DFT results

Compound, Space group, System, experiment, Functional, Remark, Result
indium arsenate (InAsO4), I-4, -, -, DFT (PBEsol), -, theoretical direct band gap 3.207 eV
SiGe2, Imm2, -, -, optB88-vdW, -, theoretical direct band gap 0.491 eV
Hf2PbCaO6, Imm2, in the SrPbHf2O6 lattice, -, hybrid DFT (HSE06), -, theoretical direct band gap 4.639 eV
V2BiTaO10, Amm2, in the TaNbV2O10 lattice, -, LDA+U, -, theoretical direct band gap 1.336 eV
rutile germanium dioxide, -, uniaxial [001] strain of +0.8%, "unstrained GeO2 (rutile, P42/mnm): band gap 4.68 eV (10 K, optical absorption)", evGW@r²SCAN, -, theoretical direct band gap 4.748 eV
phosphorus trichloride (PCl3), P-1, -, -, evGW0@r²SCAN, -, theoretical direct band gap 6.545 eV
GaAlS3, R3c, -, -, hybrid DFT (HSE06), -, theoretical direct band gap 2.722 eV
AlTaO4, Cmmm, -, -, WC, -, theoretical direct band gap 1.853 eV
BeZn2CdTe4, Pm, -, -, PBEsol+D3(BJ), -, theoretical direct band gap 1.270 eV
GaAgFr2F6, Fm-3m, (111) plane strained biaxially by +1.5%, -, hybrid DFT (HSE06), -, theoretical direct band gap 4.853 eV; energy relative to the unstrained structure 1.668 meV per atom; mean in-plane stress σ∥ (positive = tensile) 0.960 GPa
AuAg3TeSe, R3, -, -, DFT (r2SCAN), -, theoretical direct band gap 1.002 eV
BaAs2B2O7, R32, -, -, hybrid DFT (HSE06), -, theoretical direct band gap 5.426 eV
CdZn4S5, R3m, -, "CdZn4S5 (alloy, F-43m): band gap 3.25 eV (film, 190 nm, optical absorption)", hybrid DFT (HSE06), -, theoretical direct band gap 2.711 eV
GaAl3Sb4, P-43m, -, -, DFT (r2SCAN), -, theoretical direct band gap 0.977 eV
O1-NiO2, P-3m1, -0.8% uniaxial strain along [1-100], -, rVV10, doubtful: it relaxed to a cell whose proportions differ from the given one's by over 8%, theoretical direct band gap 0.831 eV
In2GaAlO6, P-6m2, +1.6% biaxial strain in the (0001) plane, -, PBE0, -, theoretical direct band gap 4.402 eV